Computed values

In the lab, unstrained MnCo2Si (Fm-3m) shows a volume of 11.09 Å³/atom (diffraction). With DFT (PBEsol), we obtain for Heusler MnCo2Si [Fm-3m] (+3% biaxial strain in the (110) plane) a volume of 11.2 Å³/atom.
With HSE06+D3(BJ), we obtain for monoclinic Mo3S3Se2Te [No. 8] (biaxially strained by -1.5% in the (001) plane) a theoretical band gap of 1.18 eV.
Calculations on L12 NbRu3 (under biaxial strain of -2.4% in the (111) plane, other dimensions fixed) with HSE06 hybrid DFT yield a lowest optical phonon at the zone centre (negative if imaginary) of 152.3 cm⁻¹.
Calculations on rhombohedral V4Mo [No. 166] (pressurized to 16 GPa) with GW (G0W0 from PBEsol) yield a theoretical band gap of 0.00 eV.
With DFT (PBEsol), we obtain for monoclinic Cu2ZnGeTe3S [No. 8] (uniaxial ε_[010] = +3.6%, ε⊥ = 0) a lowest optical phonon at the zone centre (negative if imaginary) of 58.50 cm⁻¹.
With r2SCAN meta-GGA, we obtain for ScCuSe2 [P-421m] a mean electron mass of 0.50 m_e.
With DFT (PBEsol), we obtain for tetragonal Mg2HgO3 [No. 131] (remark: doubtful) a hole mass (harmonic mean over directions) of 1.059 m_e.
Calculations on O3-LiCoO2 with SCAN0 yield a theoretical smallest direct gap of 5.928 eV.
Calculations on HgCd3Te4 [Pmm2] with r2SCAN meta-GGA yield a lowest optical phonon at the zone centre (negative if imaginary) of 22.52 cm⁻¹, a mean lattice thermal conductivity at 300 K of 1.682 W/(m K) and a mean lattice thermal conductivity at 300 K with a single isotope of each element of 1.690 W/(m K).
Calculations on trigonal Ga2AlNP2 [No. 156] (biaxially strained by +1% in the (0001) plane) with TM (remark: doubtful: the cell isn't fully relaxed) yield a volume of 17.3 Å³/atom.
Calculations on SrCd5 [P6/mmm] with PET-OMAD-S (machine-learned potential) yield an elastic constant C44 of 5.27 GPa, a Poisson's ratio (Hill average) of 0.375, a longitudinal speed of sound in a polycrystal of 2.700 km/s, a transverse speed of sound in a polycrystal of 1.206 km/s and an elastic Debye temperature of 139.3 K.
Calculations on trigonal SnPt2S4Se2 [No. 156] with HSE06+D3(BJ) yield a bulk modulus of 57 GPa.
With DFT-LDA, we obtain for trigonal Zn2GaAl2 [No. 164] a volume of 16.8 Å³/atom.
With vdW-DF-C09, we obtain for tetragonal Ti8Fe2ZnCd [No. 139] a density of states within about 0.4 eV of the Fermi level of 0.796 states/eV per atom.
Calculations on orthorhombic Rb3AuBr2 [No. 71] with r2SCAN meta-GGA yield a volume of 41.8 Å³/atom.
With SCAN+rVV10, we obtain for orthorhombic ZrSi2C3 [No. 44] an energy of formation of -0.15 eV/atom.
Calculations on AlB4N5 [Imm2] (+2% biaxial strain in the (001) plane) with r²SCAN+D4 yield a theoretical band gap of 3.72 eV.
Calculations on TiNi2In [Fm-3m] with DFT (PBEsol) yield a density of states within about 0.2 eV of the Fermi level of 0.865 states/eV per atom and a mean Fermi velocity of 2.920 10⁵ m/s.
With DFT (PBEsol), we obtain for cubic CaPb3F8 [No. 221] a transverse speed of sound in a polycrystal of 1.977 km/s and an elastic Debye temperature of 261.9 K.
With SG4, we obtain for cubic Y3AlO [No. 221] a volume of 20.5 Å³/atom.
With AM05, we obtain for cubic MgZn3O4 [No. 215] (pressurized to 6 GPa) a volume of 11.4 Å³/atom.
With HSE06 hybrid DFT, we obtain for InAl5P6 [C222] (remark: doubtful) a mean electron mass of 0.33 m_e.
Calculations on hexagonal RhZn2Al6 [No. 189] with r2SCAN meta-GGA yield a phonon-limited resistivity at 300 K of 17.6 μΩ cm.
Calculations on tetragonal Zn5Cu3 [No. 123] with PET-OMAD-S (machine-learned potential) (remark: doubtful: it relaxed to a cell whose proportions differ from the given one's by over 8%) yield a bulk modulus of 113 GPa.
Calculations on RbCs2As [Fm-3m] with AM05 (remark: doubtful: the gap is so narrow that the bands may be inverted) yield a hole mass (harmonic mean over directions) of 0.868 m_e.
With GFN1-xTB (tight binding), we obtain for rhombohedral Pb4SnTe5 [No. 166] (biaxially strained by -1% in the (0001) plane) a lowest optical phonon at the zone centre (negative if imaginary) of 46.85 cm⁻¹.
With HSE06 hybrid DFT, we obtain for cubic TaRu2In [No. 225] a volume of 15.7 Å³/atom.
With DFT-LDA, we obtain for trigonal Sr3OS2 [No. 164] (remark: without LO-TO splitting) a top optical phonon of 340 cm-1.
With GW (G0W0 from PBE), we obtain for half-Heusler MgPtSn a density of states within about 0.2 eV of the Fermi level of 0.424 states/eV per atom and a mean Fermi velocity of 9.766 10⁵ m/s.
With DFT-LDA, we obtain for ZrCu2Ga2 [I4/mmm] an energy of formation of -0.37 eV/atom.
Calculations on HfZr3F8 [R3m] with HSE06+D3 (remark: without LO-TO splitting) yield a top optical phonon of 467 cm-1.
With HSEsol+SOC, we obtain for tetragonal Ni2AuCd [No. 123] (uniaxial strain ∥ [100]: +1%) a volume of 13.7 Å³/atom.